- NaHgPO4 (space group Cmcm): HSE06 theoretical least direct gap 3.64 eV
- As1 Ba2 O6 Y1 (space group Fm-3m, cubic): HSE06 theoretical least direct gap 5.42 eV
- F1 O3 Sb1 Te1 (space group P21, monoclinic): r2SCAN+D4 theoretical least direct gap 3.86 eV
- LaNbO4 (space group I41/a): HSE06 theoretical least direct gap 5.85 eV; vs measured: LaNbO4 (C2/c): optical gap = 4.35 eV (from a fit that allows for excitons, at an unstated temperature, by diffuse reflectance, on a powder)